First-principles data

Task: estimate the HSE06 hybrid DFT result for gamma-InSe.
Answer: theoretical least direct gap 1.53 eV
Experimentally, it has a smallest direct gap of 1.35 eV (rhombohedral).

Q: What does HSE06+D3 give for ZnO?
A: The electronic permittivity is 3.72.
Measurements on ZnO (P63mc) find an electronic permittivity of 3.75 (wurtzite).

Task: estimate the r2SCAN meta-GGA result for chalcopyrite ZnSnAs2.
Answer: elastic constant C33 95.7 GPa, elastic constant C44 46.5 GPa and elastic constant C66 46.5 GPa

Q: What does r2SCAN+D3 give for zinc-blende AlN?
A: The volume is 10.3 Å³/atom.
When AlN (P63mc) is measured, the volume is 10.43 Å³/atom (diffraction).